First-principles data

PBE predicts that MgIn(110) surface [P4/mmm, #123] (18.3 Å thick film) has a work function of 3.90 eV. WC gives zinc-blende InP(110) surface (18.7 Å thick film) an ionization energy of 5.16 eV. In the lab, the (110) surface of InP (F-43m) shows an ionisation energy of 5.85 eV ((110) face, photoemission). LDA gives the (001) surface of tetragonal WSi2 [I4/mmm] (7.8 Å film) a surface energy of 2.78 J/m2. PBE predicts that LiBiTi₂O₆ [R3, #146] (remark: doubtful: it includes the strain energy of another functional's geometry) has an energy of formation of -2.41 eV/atom. LDA gives α-TiO [C2/m, #12] a theoretical band gap of 0.00 eV. PBE+D3(BJ) predicts that wurtzite ZnO(101̄0) surface (5.6 Å thick film) has a theoretical smallest direct gap of 1.352 eV. Experimentally, bulk ZnO (wurtzite, P63mc) has a band gap of 3.37 eV. LDA predicts that CoFe [Cmmm, #65] has a density of states within about 0.2 eV of the Fermi level of 1.114 states/eV per atom, a mean Fermi velocity of 3.077 10⁵ m/s, a spin polarisation near the Fermi level of -54.54 % and a largest spin moment on one atom of 2.424 μB. Experimentally, CoFe (ordered CsCl type, Pm-3m) has an ordered moment of 3.05 μB (for Fe, approximate). PBE gives HfTaC₂(110) surface [P4/mmm, #123] (6.8 Å thick film) a density of states within about 0.2 eV of the Fermi level of 0.266 states/eV per atom. PBE0@PBE predicts that neutral Si_Ge (next to 2 Ge and 2 Si) in ordered Ge₀.₇₅Si₀.₂₅ [P1̄, #2] (32-site supercell) has a theoretical widest gap near the Fermi level of 1.575 eV and a theoretical gap between filled and empty levels of 1.575 eV. PET-MAD-S 1.6 (machine-learned potential) predicts that ordered Al₀.₁₂₅Ga₀.₈₇₅As₀.₅Sb₀.₅ [P3m1, #156] has a shear modulus (Hill average) of 34.10 GPa, a Young's modulus (Hill average) of 85.04 GPa, an elastic constant C11 of 102.8 GPa, an elastic constant C12 of 36.02 GPa, an elastic constant C13 of 24.87 GPa and an elastic constant C33 of 127.6 GPa. MACE-MPA-0 (machine-learned potential) predicts that the (100) surface of GaAl2NP2 [I-4m2] (7.3 Å film) has a surface energy of 0.81 J/m2. r2SCAN predicts that CoNi₂Si₆ [P3̄m1, #164] has a density of states within about 0.4 eV of the Fermi level of 0.170 states/eV per atom.